When Bi2TeSe2 (R-3m) is measured, the volume is 29.43 Å³/atom (diffraction). With rVV10, we obtain for Bi2TeSe2 (space group Cm) an atomic volume of 32.5 Å³ per atom.
With rev-vdW-DF2, we obtain for NbCr2Se6 (space group C2/m) an atomic volume of 20.6 Å³ per atom.
With MACE-MPA-0 (machine-learned potential), we obtain for ScHfPt6 (space group P4/mmm) an atomic volume of 16.3 Å³ per atom.
With PBEsol, we obtain for Ca2LaIr (space group Pnma) an atomic volume of 29.3 Å³ per atom.
Calculations on As2Te3 (space group C2/m) with PET-MAD-S 1.6+D3(BJ) (machine-learned potential) yield an atomic volume of 28.3 Å³ per atom.
Calculations on Sc5AsTe5 (space group C2/m) with PBEsol yield an atomic volume of 25.2 Å³ per atom.
With r2SCAN, we obtain for Cs2SrSn2S4 (space group C2/m) an atomic volume of 32.6 Å³ per atom.
In experiments on LaNbO4 (C2/c), the volume is 13.85 Å³/atom (diffraction). With HSE06, we obtain for fergusonite LaNbO4 (space group C2/c) an atomic volume of 13.9 Å³ per atom.